Within DFT-PBE, ZrZn₄Sb₂As₂ in #123 ((001)-plane biaxial strain: -3%) is found to have a volume per atom of 22.0 Å³ per atom. Al₂GaInSe₆ in #146 ((0001)-plane biaxial strain: +2.4%) was studied in PET-OMat-S (machine-learned potential), where its volume per atom equals 23.5 Å³ per atom. W₂NbTaS₄Se₄ in #187 was studied in GFN1-xTB (tight binding), where its volume per atom equals 17.4 Å³ per atom. Within DFT-PBEsol, Hf4PtMg in C2/m is found to have a volume per atom of 19.8 Å³ per atom. Within DFT (LDA), W₃TaS₂Se₆ in #6 (-0.75% uniaxial strain parallel to [001]) is found to have a volume per atom of 19.0 Å³ per atom. Within PET-OMat-S (machine-learned potential), EuMg in #221 (-3% uniaxial strain parallel to [001]) is found to have a volume per atom of 31.8 Å³ per atom. As measured, HgTe (F-43m) has a volume of 33.50 Å³/atom (diffraction). Within DFT-PBEsol, rock-salt HgTe in Fm-3m is found to have a volume per atom of 26.4 Å³ per atom. Within DFT-PBEsol, TaNb3C4 in Pmm2 is found to have a volume per atom of 11.3 Å³ per atom. Within DFT-PBEsol, VLiK₂S₄ in #70 is found to have a volume per atom of 24.9 Å³ per atom. Si₂GeP₄ in #11 was studied in DFT-PBE, where its volume per atom equals 22.7 Å³ per atom. Ru₆MoW in #187 was studied in PET-OMat-S (machine-learned potential), where its volume per atom equals 14.3 Å³ per atom. RuNi in #123 was studied in revPBE, where its volume per atom equals 12.6 Å³ per atom. Within MACE-MPA-0 (machine-learned potential), Ga₅CoY in #123 is found to have a volume per atom of 17.5 Å³ per atom. CuPb₂TeO₆ in #87 was studied in DFT-r2SCAN, where its volume per atom equals 13.0 Å³ per atom. Within DFT-PBE, HfZr3Si4 in Pm is found to have a volume per atom of 17.6 Å³ per atom. When unstrained SiC (24-layer polytype, R3m) is measured, the volume is 10.37 Å³/atom (diffraction). 4H-SiC in #186 (-1% uniaxial strain parallel to [11-20]) was studied in GFN1-xTB (tight binding), where its volume per atom equals 11.2 Å³ per atom. Experimentally, YNa3Cl6 (P21/c) has a volume of 25.23 Å³/atom (293 K, diffraction). Within DFT-r2SCAN, YNa₃Cl₆ in #148 is found to have a volume per atom of 26.3 Å³ per atom. When unstrained RhNaO2 (R-3m) is measured, the volume is 10.75 Å³/atom (diffraction). O3-RhNaO₂ ((0001)-plane biaxial strain: +3%) was studied in MACE-MPA-0+D3(BJ) (machine-learned potential), where its volume per atom equals 11.3 Å³ per atom. TiSiC2 in P63mc (P3m1 order with 50% unlike pairs) was studied in DFT-PBE, where its volume per atom equals 11.8 Å³ per atom. Within optB88-vdW, SnPbSr₂O₆ in #12 ((001)-plane biaxial strain: +4.5%) is found to have a volume per atom of 15.6 Å³ per atom. PdPt₃GeSi₃ in #6 ((010)-plane biaxial strain: +1%) was studied in rev-vdW-DF2, where its volume per atom equals 15.8 Å³ per atom. Within rigid-ion Morse (force field), BaSr2Ti2SnO9 in P3m1 (+1% biaxial strain in the (11-20) plane) is found to have a volume per atom of 12.9 Å³ per atom. Within MACE-MPA-0 (machine-learned potential), SnC₃O₈ in #5 is found to have a volume per atom of 9.9 Å³ per atom. Within DFT-PBE, PtCo₅Ti₄ in #123 ((001)-plane biaxial strain: +2%) is found to have a volume per atom of 13.4 Å³ per atom. Within PET-OMAD-S (machine-learned potential), GaTl₂InSe₄ in #10 ((001)-plane biaxial strain: +1%) is found to have a volume per atom of 25.4 Å³ per atom. PtMo in #221 was studied in PET-OMat-S (machine-learned potential), where its volume per atom equals 16.0 Å³ per atom. When unstrained TiN (Fm-3m) is measured, the volume is 9.51 Å³/atom (diffraction). TiN ((110)-plane biaxial strain: +2%) was studied in DFT-r2SCAN, where its volume per atom equals 9.8 Å³ per atom. Within DFT-PBEsol, AlGaP₂ in #156 is found to have a volume per atom of 20.3 Å³ per atom. Cs2OsBr6 in Fm-3m was studied in DFT-r2SCAN, where its volume per atom equals 34.7 Å³ per atom. Within PBE+D3(BJ), PbSiP₂ in #160 (at 2 GPa) (remark: doubtful: the k-mesh, or the interpolation on it, may be too coarse) is found to have a volume per atom of 24.1 Å³ per atom. Pd₂Ca₂Ge in #43 ((100)-plane biaxial strain: -0.5%) was studied in DFT-PBEsol, where its volume per atom equals 20.9 Å³ per atom. Experiment gives VNaS2 (R3m) a volume of 16.98 Å³/atom (diffraction). VNaS₂ in #164 was studied in DFT-PBE, where its volume per atom equals 18.3 Å³ per atom.